Calculated properties

DFT (r2SCAN) run on Sc5Se5S (C2/m) finished: incompressibility = 77 GPa
r2SCAN+rVV10 run on Sb(TeO3)Cl (Pnma) finished: incompressibility = 35 GPa
r2SCAN+rVV10 run on CuInSnSe4 (I-4) finished: aa component of the lattice thermal conductivity tensor at room temperature (BTE with r2SCAN force constants) = 3.44 W/(m·K), lattice contribution to the thermal conductivity along b at room temperature (Boltzmann transport, r2SCAN meta-GGA) = 3.44 W/(m·K), r2SCAN BTE lattice thermal conductivity along c at room temperature = 4.81 W/(m·K), phonon mean free path at 50% cumulative lattice thermal conductivity at room temperature (BTE, r2SCAN) = 63.7 nm, mean κ_lat at room temperature with no phonon–isotope scattering (r2SCAN phonon BTE) = 3.96 W/(m·K), four-phonon (4ph) share of scattering among the phonons responsible for heat transport at room temperature from the Peierls–Boltzmann equation in r2SCAN = 14.3 %
r2SCAN+rVV10 run on Nd5AsTe4 (I4/mmm) (remark: 4f moments left out) finished: magnetic moment per atom = 0.00 μ_B/atom
r2SCAN+rVV10 run on Cd2P2Se6 (R-3) finished: shear modulus of elasticity = 16 GPa, Young's modulus = 41 GPa
r2SCAN+rVV10 run on Li4HgBi3 (P4/mmm), (110) face finished: E_surf = 0.51 J/m^2
DFT (r2SCAN) run on HfMoTc2 (Fm-3m) finished: shear modulus of elasticity = 114 GPa, Young's modulus = 296 GPa
DFT (r2SCAN) run on KTaF6 (P42/mcm) finished: magnetic moment per atom = 0.00 μ_B/atom
DFT (LDA) run on BaV2O6 (C222) finished: formation energy = -2.88 eV per atom; vs expt.: formation enthalpy -2282 kJ/mol, or -2.6279 eV/atom (298 K)
r2SCAN+U run on Fe7Ti5O18 (P1) (remark: without LO-TO splitting) finished: top zone-centre optical mode = 707 cm-1
r2SCAN+U run on CuCr2O4 (I41/amd) finished: average volume per atom = 10.2 Å^3/atom; vs expt.: volume 10.10 Å³/atom (293 K, diffraction)
the bands' velocities (r2SCAN, with PBEsol's spin-orbit correction) run on La4GeTe3 (I4/mmm), spin-orbit: if heavy finished: unscreened plasma frequency (r2SCAN, spin-orbit corrected where applicable) = 3.56 eV
r2SCAN+rVV10 run on Sc3AsTe (P21/m) finished: shear modulus of elasticity = 43 GPa, Young's modulus = 108 GPa
hybrid DFT (HSE06) run on MgZn7Se8 (F-43m) finished: phonon thermal conductivity along a at room temperature from the BTE with HSE06 force constants = 12.56 W/(m·K), lattice thermal conductivity along the b axis at room temperature from the Boltzmann transport equation with HSE06 = 12.56 W/(m·K), HSE06 κ_ph(300 K) along the crystallographic c axis from the Peierls–Boltzmann equation = 12.56 W/(m·K), cutoff MFP giving half of the total lattice thermal conductivity at room temperature by the BTE with the HSE06 hybrid functional = 115.0 nm, directionally averaged lattice thermal conductivity κ_L of the isotopically pure crystal at room temperature from the HSE06 phonon BTE = 13.16 W/(m·K), fraction of the scattering of heat-carrying phonons arising from four-phonon (4ph) processes in an HSE06 Boltzmann transport calculation at room temperature = 14.0 %
Boltzmann equation in the hybrid HSE06 run on CuMgV2O7 (Cc), temperature: 300 (remark: without scattering by spins) finished: average lattice thermal conductivity at room temperature from the Boltzmann transport equation (HSE06) = 2.12 W/(m·K), lowest directional lattice thermal conductivity at room temperature from the Boltzmann transport equation with HSE06 = 1.63 W/(m·K), κ_L,max/κ_L,min at room temperature (HSE06, BTE) = 1.61
r2SCAN, with independent particles run on Y3GeN2 (P63/mmc) finished: 248 nm k value of the film = 1.29, film RI at 248 nm = 2.13